{"compound": "ordered Mg0.5Cd0.5Sb2", "space_group": "F222, no. 22", "system": "temperature: 300", "method": "Boltzmann equation in r2SCAN+rVV10", "mean κ_lat at T = 300 K obtained by solving the phonon Boltzmann equation with r2SCAN force constants [W/(m K)]": 2.33, "lattice thermal conductivity along the least conductive direction at 300 K (BTE, r2SCAN) [W/(m K)]": 1.66, "κL,max/κL,min at 300 K (r2SCAN, BTE)": 1.76, "average relative linewidth ⟨Γ/ω⟩ at 300 K from the r2SCAN phonon Boltzmann equation [%]": 1.55, "ratio of coherence conductivity κc to total lattice thermal conductivity κL at 300 K (BTE with the r2SCAN functional) [%]": 2.34}
{"compound": "zinc antimonite", "space_group": "P42/mbc, no. 135", "system": "temperature: 300", "method": "Boltzmann equation in r2SCAN", "mean κ_lat at T = 300 K obtained by solving the phonon Boltzmann equation with r2SCAN force constants [W/(m K)]": 1.90, "lattice thermal conductivity along the least conductive direction at 300 K (BTE, r2SCAN) [W/(m K)]": 1.51, "κL,max/κL,min at 300 K (r2SCAN, BTE)": 1.78, "average relative linewidth ⟨Γ/ω⟩ at 300 K from the r2SCAN phonon Boltzmann equation [%]": 3.26, "ratio of coherence conductivity κc to total lattice thermal conductivity κL at 300 K (BTE with the r2SCAN functional) [%]": 19.44}
{"compound": "ZrHf2N4", "space_group": "R-3m, no. 166", "system": "temperature: 300", "method": "Boltzmann equation in r2SCAN", "mean κ_lat at T = 300 K obtained by solving the phonon Boltzmann equation with r2SCAN force constants [W/(m K)]": 6.71, "lowest directional κL at 300 K (r2SCAN) [W/(m K)]": 5.46, "lattice thermal conductivity anisotropy κ_max/κ_min at 300 K (r2SCAN)": 1.3, "mode-averaged phonon linewidth normalized by frequency at 300 K with the r2SCAN meta-GGA [%]": 3.5, "ratio of coherence conductivity κc to total lattice thermal conductivity κL at 300 K (BTE with the r2SCAN functional) [%]": 7.42}
{"compound": "Bi2SnMg4Ba", "space_group": "R-3m, no. 166", "system": "temperature: 300", "method": "Boltzmann equation in r2SCAN", "mean κ_lat at T = 300 K obtained by solving the phonon Boltzmann equation with r2SCAN force constants [W/(m K)]": 4.74, "lattice thermal conductivity along the least conductive direction at 300 K (BTE, r2SCAN) [W/(m K)]": 3.80, "κL,max/κL,min at 300 K (r2SCAN, BTE)": 1.37, "average relative linewidth ⟨Γ/ω⟩ at 300 K from the r2SCAN phonon Boltzmann equation [%]": 0.99, "ratio of coherence conductivity κc to total lattice thermal conductivity κL at 300 K (BTE with the r2SCAN functional) [%]": 2.04}
{"compound": "WCs2Se2S2", "space_group": "Pnma, no. 62", "system": "temperature: 300", "method": "Boltzmann equation in r2SCAN", "mean κ_lat at T = 300 K obtained by solving the phonon Boltzmann equation with r2SCAN force constants [W/(m K)]": 0.24, "lattice thermal conductivity along the least conductive direction at 300 K (BTE, r2SCAN) [W/(m K)]": 0.22, "κL,max/κL,min at 300 K (r2SCAN, BTE)": 1.28, "mode-averaged phonon linewidth normalized by frequency at 300 K with the r2SCAN meta-GGA [%]": 7.9, "relative coherence contribution to the lattice thermal conductivity at 300 K (r2SCAN) [%]": 40}
{"compound": "AuZnCuSiTe4", "space_group": "I-4, no. 82", "system": "temperature: 300", "method": "Boltzmann equation in r2SCAN+rVV10", "mean κ_lat at T = 300 K obtained by solving the phonon Boltzmann equation with r2SCAN force constants [W/(m K)]": 1.57, "lattice thermal conductivity along the least conductive direction at 300 K (BTE, r2SCAN) [W/(m K)]": 1.29, "κL,max/κL,min at 300 K (r2SCAN, BTE)": 1.32, "average relative linewidth ⟨Γ/ω⟩ at 300 K from the r2SCAN phonon Boltzmann equation [%]": 3.67, "ratio of coherence conductivity κc to total lattice thermal conductivity κL at 300 K (BTE with the r2SCAN functional) [%]": 6.44}
{"compound": "Sn3Te2Se", "space_group": "Pnma, no. 62", "system": "temperature: 300", "method": "Boltzmann equation in r2SCAN+rVV10", "mean κ_lat at T = 300 K obtained by solving the phonon Boltzmann equation with r2SCAN force constants [W/(m K)]": 0.98, "lattice thermal conductivity along the least conductive direction at 300 K (BTE, r2SCAN) [W/(m K)]": 0.56, "κL,max/κL,min at 300 K (r2SCAN, BTE)": 2.91, "average relative linewidth ⟨Γ/ω⟩ at 300 K from the r2SCAN phonon Boltzmann equation [%]": 2.17, "ratio of coherence conductivity κc to total lattice thermal conductivity κL at 300 K (BTE with the r2SCAN functional) [%]": 12.91}
{"compound": "SnBa2", "space_group": "Fm-3m, no. 225", "system": "temperature: 300", "method": "Boltzmann equation in r2SCAN+rVV10", "mean κ_lat at T = 300 K obtained by solving the phonon Boltzmann equation with r2SCAN force constants [W/(m K)]": 2.60, "lattice thermal conductivity along the least conductive direction at 300 K (BTE, r2SCAN) [W/(m K)]": 2.60, "κL,max/κL,min at 300 K (r2SCAN, BTE)": 1.00, "average relative linewidth ⟨Γ/ω⟩ at 300 K from the r2SCAN phonon Boltzmann equation [%]": 3.18, "ratio of coherence conductivity κc to total lattice thermal conductivity κL at 300 K (BTE with the r2SCAN functional) [%]": 2.51}
{"compound": "chalcopyrite beryllium silicon nitride", "system": "temperature: 300, grain: 2", "method": "Boltzmann equation in r2SCAN", "mean κ_lat at T = 300 K obtained by solving the phonon Boltzmann equation with r2SCAN force constants [W/(m K)]": 179.11, "lattice thermal conductivity along the least conductive direction at 300 K (BTE, r2SCAN) [W/(m K)]": 166.27, "κL,max/κL,min at 300 K (r2SCAN, BTE)": 1.23, "average relative linewidth ⟨Γ/ω⟩ at 300 K from the r2SCAN phonon Boltzmann equation [%]": 0.15, "ratio of coherence conductivity κc to total lattice thermal conductivity κL at 300 K (BTE with the r2SCAN functional) [%]": 0.35, "κl,avg at T = 300 K and grain size d = 2 nm from r²SCAN Boltzmann transport calculations [W/(m K)]": 4.36}
{"compound": "BeGaBO4", "space_group": "R3", "system": "temperature: 300", "method": "Boltzmann equation in r2SCAN", "mean κ_lat at T = 300 K obtained by solving the phonon Boltzmann equation with r2SCAN force constants [W/(m K)]": 21.29, "lattice thermal conductivity along the least conductive direction at 300 K (BTE, r2SCAN) [W/(m K)]": 18.37, "κL,max/κL,min at 300 K (r2SCAN, BTE)": 1.48, "average relative linewidth ⟨Γ/ω⟩ at 300 K from the r2SCAN phonon Boltzmann equation [%]": 0.59, "ratio of coherence conductivity κc to total lattice thermal conductivity κL at 300 K (BTE with the r2SCAN functional) [%]": 1.90}
{"compound": "ordered Hg0.5Cd0.5Te", "space_group": "R3m, no. 160", "method": "Boltzmann equation in r2SCAN", "mean κ_lat at T = 300 K obtained by solving the phonon Boltzmann equation with r2SCAN force constants [W/(m K)]": 1.37, "lattice thermal conductivity along the least conductive direction at 300 K (BTE, r2SCAN) [W/(m K)]": 1.25, "κL,max/κL,min at 300 K (r2SCAN, BTE)": 1.15, "average relative linewidth ⟨Γ/ω⟩ at 300 K from the r2SCAN phonon Boltzmann equation [%]": 5.30, "ratio of coherence conductivity κc to total lattice thermal conductivity κL at 300 K (BTE with the r2SCAN functional) [%]": 5.00}
{"compound": "Pd3CaO6", "space_group": "Cmmm, no. 65", "system": "temperature: 300", "method": "Boltzmann equation in r2SCAN", "mean κ_lat at T = 300 K obtained by solving the phonon Boltzmann equation with r2SCAN force constants [W/(m K)]": 40.37, "lattice thermal conductivity along the least conductive direction at 300 K (BTE, r2SCAN) [W/(m K)]": 35.03, "κL,max/κL,min at 300 K (r2SCAN, BTE)": 1.26, "average relative linewidth ⟨Γ/ω⟩ at 300 K from the r2SCAN phonon Boltzmann equation [%]": 0.60, "ratio of coherence conductivity κc to total lattice thermal conductivity κL at 300 K (BTE with the r2SCAN functional) [%]": 0.52}
{"compound": "TcIrMg2O6", "space_group": "P21/c, no. 14", "system": "temperature: 300", "method": "Boltzmann equation in r2SCAN", "remark": "without scattering by electrons or spins; metallic, and in good metals electrons carry most of the heat; the lattice part leaves out scattering by electrons, so may be too high", "mean κ_lat at T = 300 K obtained by solving the phonon Boltzmann equation with r2SCAN force constants [W/(m K)]": 3.87, "lattice thermal conductivity along the least conductive direction at 300 K (BTE, r2SCAN) [W/(m K)]": 2.99, "κL,max/κL,min at 300 K (r2SCAN, BTE)": 1.49}
{"compound": "Be7ZnCd2Te10", "space_group": "P-4m2, no. 115", "system": "temperature: 300", "method": "Boltzmann equation in r2SCAN+rVV10", "mean κ_lat at T = 300 K obtained by solving the phonon Boltzmann equation with r2SCAN force constants [W/(m K)]": 8.00, "minimum over directions of the lattice thermal conductivity (LTC) at 300 K using r²SCAN with a dispersion correction [W/(m K)]": 2.83, "r2SCAN+rVV10 anisotropy ratio (max/min) of the lattice thermal conductivity at 300 K": 3.7, "mean relative phonon linewidth at 300 K (dispersion-corrected r2SCAN) [%]": 0.9, "ratio of coherence conductivity κc to total lattice thermal conductivity κL at 300 K (BTE with the r2SCAN functional) [%]": 2.11}
{"compound": "Sr2BaGe3O9", "space_group": "P-1, no. 2", "system": "temperature: 300", "method": "Boltzmann equation in r2SCAN", "mean κ_lat at T = 300 K obtained by solving the phonon Boltzmann equation with r2SCAN force constants [W/(m K)]": 1.62, "lattice thermal conductivity along the least conductive direction at 300 K (BTE, r2SCAN) [W/(m K)]": 1.38, "κL,max/κL,min at 300 K (r2SCAN, BTE)": 1.35, "mode-averaged phonon linewidth normalized by frequency at 300 K with the r2SCAN meta-GGA [%]": 2.8, "relative coherence contribution to the lattice thermal conductivity at 300 K (r2SCAN) [%]": 22}
{"compound": "ordered Mg0.5Cd0.5Se2", "space_group": "R-3, no. 148", "system": "temperature: 300", "method": "Boltzmann equation in r2SCAN+rVV10", "mean κ_lat at T = 300 K obtained by solving the phonon Boltzmann equation with r2SCAN force constants [W/(m K)]": 1.60, "lattice thermal conductivity along the least conductive direction at 300 K (BTE, r2SCAN) [W/(m K)]": 1.58, "κL,max/κL,min at 300 K (r2SCAN, BTE)": 1.04, "average relative linewidth ⟨Γ/ω⟩ at 300 K from the r2SCAN phonon Boltzmann equation [%]": 2.37, "ratio of coherence conductivity κc to total lattice thermal conductivity κL at 300 K (BTE with the r2SCAN functional) [%]": 14.84}
{"compound": "Cs2Rb3SnP3", "space_group": "P21/c", "system": "temperature: 300", "method": "Boltzmann equation in r2SCAN+rVV10", "mean κ_lat at T = 300 K obtained by solving the phonon Boltzmann equation with r2SCAN force constants [W/(m K)]": 0.39, "lattice thermal conductivity along the least conductive direction at 300 K (BTE, r2SCAN) [W/(m K)]": 0.37, "κL,max/κL,min at 300 K (r2SCAN, BTE)": 1.12, "mean relative phonon linewidth at 300 K (dispersion-corrected r2SCAN) [%]": 4.2, "off-diagonal share of the phonon thermal conductivity at 300 K (r2SCAN including dispersion interactions) [%]": 37}
{"compound": "Mg11Bi2Ba2Tl2F34", "space_group": "P-1, no. 2", "system": "temperature: 300", "method": "Boltzmann equation in r2SCAN", "mean κ_lat at T = 300 K obtained by solving the phonon Boltzmann equation with r2SCAN force constants [W/(m K)]": 1.29, "lattice thermal conductivity along the least conductive direction at 300 K (BTE, r2SCAN) [W/(m K)]": 1.17, "κL,max/κL,min at 300 K (r2SCAN, BTE)": 1.17, "mode-averaged phonon linewidth normalized by frequency at 300 K with the r2SCAN meta-GGA [%]": 4.1, "ratio of coherence conductivity κc to total lattice thermal conductivity κL at 300 K (BTE with the r2SCAN functional) [%]": 54.19}
{"compound": "PbCs2Ge", "space_group": "P-42c, no. 112", "system": "temperature: 300", "method": "Boltzmann equation in r2SCAN", "mean κ_lat at T = 300 K obtained by solving the phonon Boltzmann equation with r2SCAN force constants [W/(m K)]": 0.17, "lattice thermal conductivity along the least conductive direction at 300 K (BTE, r2SCAN) [W/(m K)]": 0.15, "κL,max/κL,min at 300 K (r2SCAN, BTE)": 1.12, "average relative linewidth ⟨Γ/ω⟩ at 300 K from the r2SCAN phonon Boltzmann equation [%]": 6.94, "ratio of coherence conductivity κc to total lattice thermal conductivity κL at 300 K (BTE with the r2SCAN functional) [%]": 53.24}
{"compound": "AlSiCN", "space_group": "P3m1, no. 156", "system": "temperature: 300, grain: 20", "method": "Boltzmann equation in r2SCAN", "mean κ_lat at T = 300 K obtained by solving the phonon Boltzmann equation with r2SCAN force constants [W/(m K)]": 300.86, "lattice thermal conductivity along the least conductive direction at 300 K (BTE, r2SCAN) [W/(m K)]": 234.64, "κL,max/κL,min at 300 K (r2SCAN, BTE)": 1.42, "average relative linewidth ⟨Γ/ω⟩ at 300 K from the r2SCAN phonon Boltzmann equation [%]": 0.18, "ratio of coherence conductivity κc to total lattice thermal conductivity κL at 300 K (BTE with the r2SCAN functional) [%]": 0.03, "average lattice thermal conductivity at 300 K for a grain size of 20 nm (r2SCAN) [W/(m K)]": 29.8}
{"compound": "alumotantite (aluminum tantalate)", "system": "temperature: 300", "method": "Boltzmann equation in r2SCAN", "mean κ_lat at T = 300 K obtained by solving the phonon Boltzmann equation with r2SCAN force constants [W/(m K)]": 11.19, "lattice thermal conductivity along the least conductive direction at 300 K (BTE, r2SCAN) [W/(m K)]": 6.91, "κL,max/κL,min at 300 K (r2SCAN, BTE)": 2.03, "average relative linewidth ⟨Γ/ω⟩ at 300 K from the r2SCAN phonon Boltzmann equation [%]": 1.20, "ratio of coherence conductivity κc to total lattice thermal conductivity κL at 300 K (BTE with the r2SCAN functional) [%]": 6.00, "measured": "AlTaO4 (C2/m): thermal conductivity = 3.9 W/(m K) (polycrystal, 94.5% dense, 298 K, laser flash with DSC heat capacity)"}
{"compound": "ordered Cd0.5Zn0.5Sb", "space_group": "P21/c, no. 14", "system": "temperature: 300", "method": "Boltzmann equation in r2SCAN", "mean κ_lat at T = 300 K obtained by solving the phonon Boltzmann equation with r2SCAN force constants [W/(m K)]": 1.13, "lattice thermal conductivity along the least conductive direction at 300 K (BTE, r2SCAN) [W/(m K)]": 1.01, "κL,max/κL,min at 300 K (r2SCAN, BTE)": 1.23, "average relative linewidth ⟨Γ/ω⟩ at 300 K from the r2SCAN phonon Boltzmann equation [%]": 4.95, "ratio of coherence conductivity κc to total lattice thermal conductivity κL at 300 K (BTE with the r2SCAN functional) [%]": 13.15}
{"compound": "magnesium bismuthate", "space_group": "Pbcn, no. 60", "system": "temperature: 300, grain: 50", "method": "Boltzmann equation in r2SCAN", "mean κ_lat at T = 300 K obtained by solving the phonon Boltzmann equation with r2SCAN force constants [W/(m K)]": 10.04, "lattice thermal conductivity along the least conductive direction at 300 K (BTE, r2SCAN) [W/(m K)]": 7.38, "κL,max/κL,min at 300 K (r2SCAN, BTE)": 1.60, "average relative linewidth ⟨Γ/ω⟩ at 300 K from the r2SCAN phonon Boltzmann equation [%]": 1.25, "ratio of coherence conductivity κc to total lattice thermal conductivity κL at 300 K (BTE with the r2SCAN functional) [%]": 3.56, "average lattice thermal conductivity at 300 K for a grain size of 50 nm (r2SCAN) [W/(m K)]": 4.2}
{"compound": "BiTa3S6", "space_group": "R-3c", "system": "temperature: 300", "method": "Boltzmann equation in r2SCAN", "remark": "without scattering by electrons", "mean κ_lat at T = 300 K obtained by solving the phonon Boltzmann equation with r2SCAN force constants [W/(m K)]": 8.12, "lowest directional κL at 300 K (r2SCAN) [W/(m K)]": 2.55, "lattice thermal conductivity anisotropy κ_max/κ_min at 300 K (r2SCAN)": 4.3}